Computed values

MnP-type NiSi
functional: rVV10
elastic constant C33: 222 GPa
elastic constant C44: 98.6 GPa
elastic constant C66: 118 GPa

rock-salt VN
functional: optB86b-vdW
elastic constant C33: 652 GPa
elastic constant C44: 126 GPa
elastic constant C66: 126 GPa
experiment: VN (Fm-3m): C44 133 GPa (film, line-focus acoustic microscopy)

Mg$_2$Pb (Fm-3m)
functional: BEEF-vdW
elastic constant C33: 52.6 GPa
elastic constant C44: 26.4 GPa
elastic constant C66: 26.4 GPa
experiment: C44 30.9 GPa

C15 CaAl$_2$
functional: BLYP
elastic constant C33: 93.1 GPa
elastic constant C44: 31.6 GPa
elastic constant C66: 31.6 GPa

titanite (CaTiSiO$_5$) (C2/c)
functional: PBE
elastic constant C33: 234 GPa
elastic constant C44: 54.1 GPa
elastic constant C66: 69.5 GPa

rock-salt NbC (Fm-3m)
functional: PBE
elastic constant C33: 662 GPa
elastic constant C44: 170 GPa
elastic constant C66: 170 GPa
experiment: C44 150 GPa (rock salt, single crystal)

wolframite-type MgWO4 (P2/c)
functional: r²SCAN+rVV10
elastic constant C33: 305 GPa
elastic constant C44: 80.4 GPa
elastic constant C66: 48.9 GPa

rhombohedral Bi (R-3m)
functional: optB88-vdW
elastic constant C33: 35.0 GPa
elastic constant C44: 12.7 GPa
elastic constant C66: 24.3 GPa
experiment: C33 38.1 GPa (301 K), C44 11.23 GPa (single crystal, 295 K), C66 19.41 GPa (290 K, ultrasonic pulse echo)

olivine-type BeAl$_2$O$_4$
functional: PBE0
elastic constant C33: 533 GPa
elastic constant C44: 149 GPa
elastic constant C66: 147 GPa

Cs2AgBiBr6 (Fm-3m)
functional: SCAN
elastic constant C33: 43.7 GPa
elastic constant C44: 8.2 GPa
elastic constant C66: 8.2 GPa
experiment: C44 8.56 GPa (single crystal, inelastic X-ray scattering)

hauerite (MnS$_2$) (Pa-3)
functional: BEEF-vdW
elastic constant C33: 99.5 GPa
elastic constant C44: 33.3 GPa
elastic constant C66: 33.3 GPa

B3 BeTe
functional: vdW-DF2
elastic constant C33: 89.6 GPa
elastic constant C44: 46.0 GPa
elastic constant C66: 46.0 GPa

calcite (CaCO$_3$)
functional: r²SCAN+D4
elastic constant C33: 90.6 GPa
elastic constant C44: 36.8 GPa
elastic constant C66: 47.5 GPa
experiment: C33 85.2 GPa (Brillouin spectroscopy), C44 32.69 GPa (calcite, single crystal, 300 K), C66 43.7 GPa (calcite, single crystal)

LaPdBi (F-43m)
functional: r²SCAN0
elastic constant C33: 142 GPa
elastic constant C44: 34.3 GPa
elastic constant C66: 34.3 GPa

O3-lithium cobalt oxide
functional: MS2
elastic constant C33: 241 GPa
elastic constant C44: 68.0 GPa
elastic constant C66: 143 GPa

AgAuTe4 (P2/c)
functional: vdW-DF3-opt2
elastic constant C33: 94.7 GPa
elastic constant C44: 17.6 GPa
elastic constant C66: 34.4 GPa

Mn3Sn (P63/mmc)
functional: r²SCAN
elastic constant C33: 152 GPa
elastic constant C44: 41.9 GPa
elastic constant C66: 40.6 GPa
experiment: C33 165.3 GPa (hexagonal kagome, antiferromagnetic, single crystal, 300 K, resonant ultrasound spectroscopy), C44 52 GPa (hexagonal kagome, antiferromagnetic, single crystal, 300 K, resonant ultrasound spectroscopy), C66 50.8 GPa (hexagonal kagome, antiferromagnetic, single crystal, 300 K, resonant ultrasound spectroscopy)

LiLuF$_4$ (I4$_1$/a)
functional: rVV10
elastic constant C33: 170 GPa
elastic constant C44: 39.5 GPa
elastic constant C66: 22.9 GPa

α-SnSe (Pnma)
functional: vdW-DF2
elastic constant C33: 22.2 GPa
elastic constant C44: 17.9 GPa
elastic constant C66: 4.5 GPa

AlB2-type HfB2 (P6/mmm)
functional: optB88-vdW
elastic constant C33: 441 GPa
elastic constant C44: 252 GPa
elastic constant C66: 256 GPa

TiOCl (Pmmn)
functional: HSE06+D3
elastic constant C33: 37.9 GPa
elastic constant C44: 16.0 GPa
elastic constant C66: 55.9 GPa

pyrite CoS$_2$
functional: BEEF-vdW
elastic constant C33: 181 GPa
elastic constant C44: 68.5 GPa
elastic constant C66: 68.5 GPa

Bi$_{12}$GeO$_{20}$ (I23)
functional: LDA
elastic constant C33: 141 GPa
elastic constant C44: 29.8 GPa
elastic constant C66: 29.8 GPa
experiment: C44 25.5 GPa (cubic, single crystal)

CrVO4-type InVO$_4$
functional: r²SCAN+D4
elastic constant C33: 154 GPa
elastic constant C44: 49.5 GPa
elastic constant C66: 36.4 GPa